DFT results

[SCAN] AgRu₃Si₂ (space group P6/mmm) (remark: doubtful): D(E) averaged from about 0.2 eV below to about 0.2 eV above EF = 0.678 states/eV per atom
[SevenNet-0 (machine-learned potential)] AgInO₂ (space group P4mm) (remark: doubtful: it includes the strain energy of another functional's geometry): E_f = -0.57 eV atom⁻¹
[PBE] Ga3AlP2As2 (space group Cm), +1.5% uniaxial strain along [001]: maximum first-shell Al–neighbour separation r_max = 2.498 Å, average transverse strain = -0.324 %
[PBE] MgCdB₄C₄ (space group P2/m): E_f = 0.04 eV atom⁻¹
[PBE] ZnSiS₃ (space group R3c), +2% strain applied along the [0001] axis: energy relative to the unstrained structure = 2.216 meV atom⁻¹, uniaxial stress (tension positive) = 2.225 GPa
[PBEsol] HfNF (space group F-43m), -3.6% uniaxial strain along [111]: computed minimum direct energy gap = 4.113 eV
[PBEsol] Li₄MoO₄ (space group I4/m): computed energy band gap = 0.00 eV
[PBE] Si₆C₅Ge (space group Cm), (001)-plane biaxial strain: -1.2%: maximum first-shell Ge–neighbour separation r_max = 2.263 Å, perpendicular strain ε⊥ along the (001) normal = 0.576 %
[PBEsol] SrCaRu₂O₆ (space group I4̄2m): a = 5.427 Å, length of lattice vector c = 7.869 Å, density = 6.101 g/cc, average nearest-neighbor distance = 2.067 Å
[revTPSS] PdSe₂ (space group Pa3̄): computed energy band gap = 0.00 eV [measured: PdSe2 (layered pentagonal, Pbca): band gap = 0.49 eV (300 K, photoconductor spectral response)]
[SevenNet-l3i5 (machine-learned potential)] Ga₄Sb₃As (space group P4̄3m): E_f = -0.17 eV atom⁻¹
[r2SCAN] SiC (space group P-6m2) (remark: doubtful: it includes the strain energy of another functional's geometry): energy relative to the P63mc phase = 1463 meV atom⁻¹
[LDA] MnNiCl₂Br₂ (space group C2/m): maximum site-projected spin moment = 4.357 Bohr magnetons
[PBEsol] CoNiCuAl (space group I4̄m2): a = 3.600 Å, length of lattice vector c = 6.918 Å, density = 7.710 g/cc, average nearest-neighbor distance = 2.496 Å
[MACE-MPA-0 (machine-learned potential)] AgCuAl₂ (space group P3m1): Hill-averaged shear modulus GH = 27.94 GPa, VRH Young's modulus = 75.99 GPa, elastic constant C11 = 123.2 GPa, elastic constant C12 = 71.74 GPa, elastic constant C13 = 66.93 GPa, elastic constant C33 = 160.9 GPa
[Tersoff (force field)] SiGe (space group Cm): cell volume per atom = 21.3 A^3/atom